We ran GFN1-xTB (tight binding) on AlB4P3As2 (space group R3m) (at 1.5 GPa) and found that its atomic volume is 14.0 A^3/atom.

When RhCa2 (space group I4/mcm) is calculated with BEEF-vdW, the atomic volume is 26.6 A^3/atom.

When zinc germanate (space group Cmmm) is calculated with DFT (r2SCAN), the atomic volume is 10.4 A^3/atom. In experiments on Zn2GeO4 (R-3), the volume is 13.41 Å³/atom (diffraction).

We ran DFT (LDA) on InHF2 (space group C2/m) and found that its atomic volume is 17.5 A^3/atom.

We ran DFT (r2SCAN) on PdLa (space group Cmcm) and found that its atomic volume is 25.6 A^3/atom.

We ran PET-OMat-S (machine-learned potential) on AgAu2InSb2 (space group P-4m2) and found that its atomic volume is 24.7 A^3/atom.

When Al2GaAs3 (space group I-4m2) is calculated with PET-OMAD-S (machine-learned potential), the atomic volume is 22.9 A^3/atom.

When ZnMg3O4 (space group Cmmm) is calculated with AM05, the atomic volume is 9.6 A^3/atom.

When Cd4SSe2Te (space group R3m) (+1% biaxial strain in the (10-10) plane) is calculated with BEEF-vdW, the atomic volume is 31.4 A^3/atom.

When CuAg2AsSe4 (space group I-4) is calculated with SevenNet-0 (machine-learned potential), the atomic volume is 25.2 A^3/atom.

We ran DFT (r2SCAN) on Bi2Ca2Sr3O2 (space group P-4m2) and found that its atomic volume is 27.1 A^3/atom.

We ran DFT (r2SCAN) on YRbS2 (space group P63/mmc) (+2.25% biaxial strain in the (10-10) plane) and found that its atomic volume is 28.2 A^3/atom. In the lab, unstrained YRbS2 (R-3m) shows a volume of 26.95 Å³/atom (302 K, diffraction).